Simulation summary

When LaYAl<sub>2</sub>O<sub>6</sub> (P4/mmm, no. 123) (at 7.5 GPa) is calculated with PBE, the lattice parameter a is 3.726 Å, the unit-cell parameter c is 7.448 Å, the ρ is 6.066 g/cc, the average nearest-neighbor distance is 2.006 Å, the minimum first-shell distance around La is 2.635 Å and the longest La bond length in the first coordination shell is 2.674 Å.
When NbMoO<sub>5</sub> (Amm2, no. 38) (-1% biaxial strain in the (010) plane) is calculated with PBEsol, the lattice parameter a is 3.758 Å, the length of lattice vector b is 3.856 Å, the unit-cell parameter c is 12.73 Å, the ρ is 4.840 g/cc, the average nearest-neighbor distance is 1.889 Å and the minimum first-shell distance around O is 1.817 Å.
We ran PBEsol on Ti3Ta2Ru4Cu (P4mm) (-0.8% biaxial strain in the (001) plane) and found that its lattice parameter a is 3.031 Å, its unit-cell parameter c is 15.73 Å, its ρ is 11.18 g/cc, its average nearest-neighbor distance is 2.636 Å, its minimum first-shell distance around Ru is 2.610 Å and its longest Ru bond length in the first coordination shell is 3.469 Å.
We ran PBEsol on Ti<sub>3</sub>MoSi<sub>4</sub> (Pmmm, no. 47) (-1.5% biaxial strain in the (010) plane) and found that its lattice parameter a is 3.440 Å, its length of lattice vector b is 4.390 Å, its unit-cell parameter c is 7.399 Å, its ρ is 5.229 g/cc, its average nearest-neighbor distance is 2.522 Å and its minimum first-shell distance around Si is 2.514 Å.
When Bi<sub>3</sub>SbPO<sub>4</sub>Cl (Cm, no. 8) (+1.2% biaxial strain in the (001) plane) is calculated with PBE, the lattice parameter a is 12.83 Å, the length of lattice vector b is 3.900 Å, the unit-cell parameter c is 7.969 Å, the ρ is 7.489 g/cc, the average nearest-neighbor distance is 2.346 Å and the minimum first-shell distance around Bi is 2.165 Å.
We ran r²SCAN on BaMgTe2O7 (Ama2) (+1.5% uniaxial strain along [100]) and found that its lattice parameter a is 5.656 Å, its length of lattice vector b is 15.14 Å, its unit-cell parameter c is 7.292 Å, its ρ is 5.624 g/cc, its average nearest-neighbor distance is 1.994 Å and its minimum first-shell distance around O is 1.856 Å. In the lab, BaMgTe2O7 (Ama2) shows a = 5.558, b = 15.215, c = 7.307 Å (296 K, diffraction, on the paper's own axes).
We ran PBEsol on Ta<sub>2</sub>WC<sub>3</sub> (C2/m, no. 12) (+1% biaxial strain in the (001) plane) and found that its lattice parameter a is 13.71 Å, its length of lattice vector b is 3.151 Å, its unit-cell parameter c is 6.185 Å, its ρ is 14.87 g/cc, its average nearest-neighbor distance is 2.202 Å and its minimum first-shell distance around C is 2.194 Å.
When SrFe2Nb2O9 (Aea2) is calculated with PBE+U, the lattice parameter a is 5.559 Å, the length of lattice vector b is 26.21 Å and the unit-cell parameter c is 5.566 Å.